Computed values

- rutile-type ZrO2 in P42/mnm, at 8 GPa: SCAN volume per atom 12.4 A^3/atom; vs expt.: ZrO2 (P21/c) at ambient pressure: volume = 11.70 Å³/atom (diffraction)
- LaBiO2S in P21/m: hybrid DFT (HSE06) volume per atom 20.2 A^3/atom
- CdO in Fm-3m: rVV10 volume per atom 13.7 A^3/atom; vs expt.: volume = 12.94 Å³/atom (diffraction)
- MnRh in Pm-3m, +0.8% isotropic strain within the (110) plane: HSEsol volume per atom 14.1 A^3/atom; vs expt.: unstrained MnRh (Pm-3m): volume = 14.10 Å³/atom (diffraction)
- ordered Mg0.5Zn0.5Au in P4/mmm: TM volume per atom 16.1 A^3/atom
- MoRu5Si4 in P4/mmm: DFT (PBEsol) volume per atom 12.7 A^3/atom
- Cd3ZnSe4 in Cm: DFT (r2SCAN) volume per atom 27.2 A^3/atom
- TlZnInI2Br4 in C2: DFT (r2SCAN) volume per atom 35.5 A^3/atom
- ordered BaZnSi0.5Sn0.5 in P-6m2: mBEEF volume per atom 29.9 A^3/atom
- SnZnS2 in P3m1: hybrid DFT (HSE06) volume per atom 23.3 A^3/atom
- In2GaAl3Sb6 in P-4m2: PET-OMAD-S+D3(BJ) (machine-learned potential) volume per atom 29.7 A^3/atom
- Zn4S3O in P63mc: DFT (r2SCAN) volume per atom 17.4 A^3/atom